Crystal, Space group, Case, Theory, Remark, Result, expt.
tetragonal YCrNi₆, P4/mmm, -, r²SCAN, -, net spin moment 0.2 μ_B/atom, -
orthorhombic MgVO₃, Cmcm, (100) in-plane biaxial strain of +0.8%, PBEsol, -, volume per atom 14 Å3/atom, unstrained MgVO3 (Cmmm): volume = 13.88 Å³/atom (diffraction)
hexagonal MgNi₂Te₃, P6₃22, (0001) in-plane biaxial strain of -0.8%, PBEsol, -, density of states N(E) averaged over approximately EF ± 0.4 eV 0.584 states/eV per atom; E(ε) − E(0) 0.999 meV/atom; avg. in-plane stress (+ = tension) -0.935 GPa, -
monoclinic BaO₆Br₂, C2/c, -, TPSS, doubtful, me* 1.52 m₀, -
tetragonal Ag₄CuAuBi₂Te₈, I4̄m2, -, PET-OMat-S (machine-learned potential), -, G_Hill 8.86 GPa; aggregate Young's modulus Y (VRH) 24.60 GPa; elastic modulus C11 40.63 GPa; elastic modulus C12 37.15 GPa; elastic modulus C13 29.03 GPa; elastic modulus C33 62.99 GPa, -
tetragonal ordered Hg₀.₄Zn₀.₆Te, I4̄m2, (001) in-plane biaxial strain of +3%, r²SCAN, -, volume per atom 32 Å3/atom, -
orthorhombic VW₂Si₆, Immm, -, PBEsol, -, volume per atom 13 Å3/atom, -
orthorhombic CaRuCuSi₂, F222, F222 configuration, r²SCAN, -, density of states N(E) averaged over approximately EF ± 0.4 eV 0.432 states/eV per atom; energy relative to the I4̄m2 ordering -32.80 meV/atom, -